Computed values

According to HISS+SOC, Mg2Hg2ZnS5 (space group R3m) (on the lattice of Cd2Hg2ZnS5) has a theoretical smallest direct gap of 1.834 eV.
According to HSE06 hybrid DFT, MgCdZnO3 (space group P3m1) (at 15 GPa) has a theoretical smallest direct gap of 1.959 eV.
At the PBE0 level, NaF (space group P6₃/mmc) shows a theoretical smallest direct gap of 8.424 eV. In experiments on NaF (NaCl structure, Fm-3m), the band gap is 11.6 eV.
According to MS2, Al₆P₅As (space group C222) (P = 1 GPa) has a theoretical smallest direct gap of 1.906 eV.
At the DD-r²SCANH level, AgCdAlS₃ (space group Cm) shows a theoretical smallest direct gap of 2.613 eV.
At the rev-vdW-DF2 level, Ca₃SnS₄ (space group P4/mmm) shows a theoretical smallest direct gap of 0.463 eV.
According to M06-SX, Mg₃CdO₄ (space group R3̄m) has a theoretical smallest direct gap of 4.397 eV.
At the HSE06 hybrid DFT level, MgTe (space group R3m) (at 0.5 GPa) shows a theoretical smallest direct gap of 3.345 eV. In experiments on MgTe (F-43m) at ambient pressure, the band gap is 3.6 eV.
At the evGW0@r²SCAN level, C4Te6 (space group P21/c) shows a theoretical smallest direct gap of 1.142 eV.
At the r²SCAN+D3(BJ) level, Cd₄ZnS₄Se (space group R3m) (biaxially strained by +3.6% in the (0001) plane) shows a theoretical smallest direct gap of 1.327 eV.
At the HSE12s level, half-Heusler TiPtGe shows a theoretical smallest direct gap of 2.582 eV.
At the HSE06 hybrid DFT level, MgZn₃O₄ (space group Pmmm) shows a theoretical smallest direct gap of 3.247 eV. In the lab, MgZn3O4 (alloy, P63mc) shows a band gap of 3.83 eV (film, optical absorption).
According to DD-RSH-CAM, Ba₂ZrSnO₆ (space group Fm3̄m) (P = 2 GPa) has a theoretical smallest direct gap of 7.298 eV. Measurements on BaZr0.5Sn0.5O3 (alloy, Pm-3m) at ambient pressure find a band gap of 4.2 eV (UV-vis diffuse reflectance at room temperature).
At the HSE06 hybrid DFT level, chalcopyrite ZnSnP₂ (space group I4̄2d) (P = 2 GPa) shows a theoretical smallest direct gap of 1.859 eV. As measured, ZnSnP2 (I-42d) at ambient pressure has a band gap of 1.45 eV (298 K).
According to TPSS, SnSi₁₁ (space group P4̄m2) has a theoretical smallest direct gap of 0.375 eV.
At the SCAN level, CuNbO3 (space group R-3) shows a theoretical smallest direct gap of 1.498 eV. In the lab, CuNbO3 (C2/m) shows a smallest direct gap of 2.09 eV (powder, diffuse reflectance).
At the HSE06 hybrid DFT level, Y₃Al₂InN₆ (space group C2/m) shows a theoretical smallest direct gap of 2.583 eV and a hole mass (harmonic mean over directions) of 0.556 m_e.
At the ωB97X level, Zn₂SeTe (space group Pmm2) shows a theoretical smallest direct gap of 6.172 eV. When ZnSe0.5Te0.5 (alloy, F-43m) is measured, the band gap is 2.12 eV.
According to AM05, Al₆P₂As₃Sb (space group P4̄m2) has a theoretical smallest direct gap of 0.963 eV.
At the AM05 level, LaYO₃ (space group P3̄m1) (uniaxially strained by +2% along [0001]) shows a theoretical smallest direct gap of 4.016 eV.
According to LDA (VWN), tetragonal rutile SnO₂ (biaxially strained by +2% in the (100) plane) has a theoretical smallest direct gap of 0.694 eV. As measured, unstrained SnO2 (P42/mnm) has a band gap of 3.6 eV (300 K, optical).
According to r²SCAN0+SOC, Pb3SnS4 (space group Amm2) has a theoretical smallest direct gap of 1.879 eV.
According to HSE06 hybrid DFT, Tl₂SnZn₂Te₄ (space group C2/m) (at the lattice parameters of Cs₂SnZn₂Te₄) has a theoretical smallest direct gap of 1.358 eV.
According to evGW0@PBEsol, bixbyite In₂O₃ (ε_biax = +2.4% in the (001) plane, all other strains zero) has a theoretical smallest direct gap of 1.431 eV. Measurements on unstrained In2O3 (Ia-3) find an optical gap of 3.7 eV (roughly, the onset of strong absorption, above a weak onset, at an unstated temperature).